Computed values

According to r2SCAN+rVV10, vacancy-compensated Ba-doped Pca2₁ Hf<sub>0.5</sub>Zr<sub>0.5</sub>O<sub>2</sub>, Ba on 3.12% of cation sites and vacancies on 1.56% of O sites (film orientation (111), +1% biaxial strain, Zr<sub>16</sub>Hf<sub>15</sub>BaO<sub>63</sub> simulation cell, one quasi-random structure) (remark: not checked against measurements) has an a-axis length of 5.294 Å, a cell length b of 5.065 Å and a c lattice parameter of 5.104 Å.
At the r2SCAN level, nitrogen-deficient layered hexagonal GaN (no buckling allowed) with Zn at a cation fraction of 18.8% compensated by vacancies at 6.25% of the nitrogen positions (zero external stress, random alloy modelled by one Ga<sub>39</sub>Zn<sub>9</sub>N<sub>45</sub> SQS) (remark: not checked against measurements) shows an a-axis length of 3.355 Å and a c lattice parameter of 4.631 Å.
According to PBEsol, Lu-doped layered hexagonal Al<sub>0.67</sub>Sc<sub>0.33</sub>N (16.7% of cation sites, layers held flat) (zero external stress, random alloy modelled by one Al<sub>24</sub>Sc<sub>16</sub>Lu<sub>8</sub>N<sub>48</sub> SQS) (remark: not checked against measurements) has an a-axis length of 3.522 Å and a c lattice parameter of 4.412 Å.
At the r2SCAN+rVV10 level, vacancy-compensated Ba-doped Pca2₁ Hf<sub>0.75</sub>Zr<sub>0.25</sub>O<sub>2</sub>, Ba on 3.12% of cation sites and vacancies on 1.56% of O sites (zero external stress, random alloy modelled by one Hf<sub>23</sub>Zr<sub>8</sub>BaO<sub>63</sub> SQS) (remark: not checked against measurements) shows an a-axis length of 5.263 Å, a cell length b of 5.029 Å and a c lattice parameter of 5.080 Å.
According to r2SCAN, rock salt AlN with Mg on 16.7% of the cation sites and Ta on 8.33% of the cation sites (stress-free, one quasi-random Al36Mg8Ta4N48 cell) (remark: not checked against measurements) has an a-axis length of 4.133 Å.
At the LDA level, Y-doped layered hexagonal Al<sub>0.67</sub>Sc<sub>0.33</sub>N (8.33% of cation sites, layers held flat) (+3% biaxial strain relative to the wurtzite phase's (0001) plane, one Al<sub>28</sub>Sc<sub>16</sub>Y<sub>4</sub>N<sub>48</sub> SQS cell) (remark: not checked against measurements) shows an a-axis length of 3.409 Å and a c lattice parameter of 4.373 Å.
At the r2SCAN+rVV10 level, Ce-substituted Pca2₁ Hf<sub>0.5</sub>Zr<sub>0.5</sub>O<sub>2</sub>, 6.25% of cation sites (film orientation (001), -3% biaxial strain, Hf<sub>15</sub>Zr<sub>15</sub>Ce<sub>2</sub>O<sub>64</sub> simulation cell, one quasi-random structure) (remark: not checked against measurements) shows an a-axis length of 5.112 Å, a cell length b of 4.915 Å and a c lattice parameter of 5.201 Å.
According to r2SCAN+rVV10, zinc blende Ga<sub>0.75</sub>Sc<sub>0.25</sub>N in which O replaces 6.25% of the anions and 2.08% of the cation sites are vacant for charge compensation (zero external stress, random alloy modelled by one Ga<sub>35</sub>Sc<sub>12</sub>N<sub>45</sub>O<sub>3</sub> SQS) (remark: not checked against measurements) has an a-axis length of 4.583 Å.
At the LDA level, vacancy-compensated Pb-doped Pca2₁ HfO<sub>2</sub>, Pb on 6.25% of cation sites and vacancies on 3.12% of O sites (zero external stress, random alloy modelled by one Hf<sub>30</sub>Pb<sub>2</sub>O<sub>62</sub> SQS) (remark: not checked against measurements) shows an a-axis length of 5.211 Å, a cell length b of 4.967 Å and a c lattice parameter of 5.032 Å.
According to HSE06, silicon-doped wurtzite ZnO (2.08% of the cation sites) with 2.08% compensating cation vacancies (zero external stress, random alloy modelled by one Zn<sub>46</sub>SiO<sub>48</sub> SQS) (remark: not checked against measurements) has an a-axis length of 3.249 Å and a c lattice parameter of 5.210 Å.
At the r2SCAN level, ZrCd [P4/nmm] shows a unit cell dimension a of 3.142 Å and a unit-cell parameter c of 8.847 Å. In experiments on it, a = 3.124, c = 8.75 Å (B11).
At the r2SCAN level, wurtzite ZnS alloyed with Mg at 8.33% of the cation sites (zero external stress, random alloy modelled by one Zn<sub>44</sub>Mg<sub>4</sub>S<sub>48</sub> SQS) (remark: not checked against measurements) shows an a-axis length of 3.824 Å and a c lattice parameter of 6.267 Å.
At the r2SCAN level, P1 V1 Zr1 [No. 62] (c > a > b) shows a unit cell dimension a of 6.610 Å, a unit cell dimension b of 3.511 Å and a unit-cell parameter c of 7.899 Å. When P1 V1 Zr1 (Pnma) is measured, a = 6.602, b = 3.538, c = 7.908 Å (diffraction, on the paper's own axes).
According to LDA, (Ca, Ti)-codoped w-AlN with Ca on 8.33% and Ti on 8.33% of cation sites (film orientation (0001), +1% biaxial strain, Al<sub>40</sub>Ca<sub>4</sub>Ti<sub>4</sub>N<sub>48</sub> simulation cell, one quasi-random structure) (remark: not checked against measurements) has an a-axis length of 3.194 Å and a c lattice parameter of 4.932 Å.
According to PBEsol, vacancy-compensated Sc-doped Pca2₁ Hf<sub>0.25</sub>Zr<sub>0.75</sub>O<sub>2</sub>, Sc on 6.25% of cation sites and vacancies on 1.56% of O sites (zero external stress, random alloy modelled by one Zr<sub>23</sub>Hf<sub>7</sub>Sc<sub>2</sub>O<sub>63</sub> SQS) (remark: not checked against measurements) has an a-axis length of 5.241 Å, a cell length b of 5.042 Å and a c lattice parameter of 5.074 Å.
According to HSE06, polar orthorhombic (Pca21) HfO2 with In on 12.5% of the cation sites and Ta on 12.5% of the cation sites (stress-free, one quasi-random Hf24In4Ta4O64 cell) (remark: not checked against measurements) has an a-axis length of 5.256 Å, a cell length b of 5.021 Å and a c lattice parameter of 5.064 Å.
At the PBEsol level, (Li, Zr)-codoped w-GaN with Li on 2.08% and Zr on 4.17% of cation sites (zero external stress, random alloy modelled by one Ga<sub>45</sub>Zr<sub>2</sub>LiN<sub>48</sub> SQS) (remark: not checked against measurements) shows an a-axis length of 3.202 Å and a c lattice parameter of 5.194 Å.
At the r2SCAN level, vacancy-compensated Ni-doped Pca2₁ HfO<sub>2</sub>, Ni on 3.12% of cation sites and vacancies on 1.56% of O sites (zero external stress, random alloy modelled by one Hf<sub>31</sub>NiO<sub>63</sub> SQS) (remark: not checked against measurements) shows an a-axis length of 5.244 Å, a cell length b of 5.027 Å and a c lattice parameter of 5.070 Å.
According to HSE06, (Mg, Hf)-codoped w-AlN with Mg on 16.7% and Hf on 16.7% of cation sites (zero external stress, random alloy modelled by one Al<sub>32</sub>Mg<sub>8</sub>Hf<sub>8</sub>N<sub>48</sub> SQS) (remark: not checked against measurements) has an a-axis length of 3.240 Å and a c lattice parameter of 5.029 Å.
At the r2SCAN+rVV10 level, layered hexagonal (held flat) GaN with Yb on 8.33% of the cation sites (stress-free, one quasi-random Ga44Yb4N48 cell) (remark: not checked against measurements) shows an a-axis length of 3.357 Å and a c lattice parameter of 4.691 Å.
According to LDA, Y-substituted polar orthorhombic ZrO<sub>2</sub> with Y on 6.25% of cation sites, having compensating vacancies on 1.56% and uncompensated vacancies on 3.12% of its O sites (zero external stress, random alloy modelled by one Zr<sub>30</sub>Y<sub>2</sub>O<sub>61</sub> SQS) (remark: not checked against measurements) has an a-axis length of 5.208 Å, a cell length b of 5.024 Å and a c lattice parameter of 5.046 Å.
According to r2SCAN, Lu-doped layered hexagonal Al<sub>0.83</sub>Sc<sub>0.17</sub>N (2.08% of cation sites, layers held flat) (zero external stress, random alloy modelled by one Al<sub>39</sub>Sc<sub>8</sub>LuN<sub>48</sub> SQS) (remark: not checked against measurements) has an a-axis length of 3.378 Å and a c lattice parameter of 4.233 Å.
At the HSE06 level, Al,Sc-codoped polar orthorhombic (Pca2_1) Hf<sub>0.5</sub>Zr<sub>0.5</sub>O<sub>2</sub> with Al on 6.25% and Sc on 6.25% of the cation sites and compensating vacancies on 3.12% of the O sites (zero external stress, random alloy modelled by one Hf<sub>14</sub>Zr<sub>14</sub>Al<sub>2</sub>Sc<sub>2</sub>O<sub>62</sub> SQS) (remark: not checked against measurements; a more distorted form of the stress-free polar phase is lower) shows an a-axis length of 5.220 Å, a cell length b of 5.042 Å and a c lattice parameter of 5.051 Å.
According to LDA, co-substituted layered hexagonal Al<sub>0.67</sub>Sc<sub>0.33</sub>N (no buckling allowed) with Ti at a cation fraction of 4.17% and C at an anion fraction of 4.17% (zero external stress, random alloy modelled by one Al<sub>30</sub>Sc<sub>16</sub>Ti<sub>2</sub>C<sub>2</sub>N<sub>46</sub> SQS) (remark: not checked against measurements) has an a-axis length of 3.417 Å and a c lattice parameter of 4.247 Å.
At the r2SCAN level, FeSi-type AuBe shows a unit cell dimension a of 4.687 Å. In experiments on AuBe (P213), a = 4.669 Å (300 K, synchrotron powder XRD).
According to r2SCAN+rVV10, layered hexagonal (held flat) GaN with Ca on 4.17% of the cation sites and Zr on 4.17% of the cation sites (stress-free, one quasi-random Ga44Ca2Zr2N48 cell) (remark: not checked against measurements) has an a-axis length of 3.352 Å and a c lattice parameter of 4.688 Å.
According to r2SCAN+rVV10, In-doped layered hexagonal AlN (33.3% of cation sites, layers held flat) (0% biaxial strain relative to the wurtzite phase's (0001) plane, one Al<sub>32</sub>In<sub>16</sub>N<sub>48</sub> SQS cell) (remark: not checked against measurements) has an a-axis length of 3.242 Å and a c lattice parameter of 4.928 Å.
According to r2SCAN, Ge7 Ir3 [No. 229] has a unit cell dimension a of 8.704 Å. In the lab, Ge7 Ir3 (Im-3m) shows a = 8.735 Å (D8f).
According to LDA, Ge-doped layered hexagonal AlN with charge-compensating cation vacancies (Ge on 18.8%, vacancies on 6.25% of cation sites), layers held flat (zero external stress, random alloy modelled by one Al<sub>36</sub>Ge<sub>9</sub>N<sub>48</sub> SQS) (remark: not checked against measurements) has an a-axis length of 3.269 Å and a c lattice parameter of 4.192 Å.
At the PBEsol level, Heusler MgNi2In [Fm-3m] shows a unit cell dimension a of 6.0974 Å. As measured, it has a = 6.167 Å (Cu2MnAl type).
At the LDA level, rock salt GaN with Nd on 4.17% of the cation sites (stress-free, one quasi-random Ga46Nd2N48 cell) (remark: not checked against measurements) shows an a-axis length of 4.237 Å.
At the r2SCAN level, (Mg, Ta)-codoped w-AlN with Mg on 25% and Ta on 12.5% of cation sites (film orientation (0001), -3% biaxial strain, Al<sub>30</sub>Mg<sub>12</sub>Ta<sub>6</sub>N<sub>48</sub> simulation cell, one quasi-random structure) (remark: not checked against measurements) shows an a-axis length of 3.125 Å and a c lattice parameter of 5.190 Å.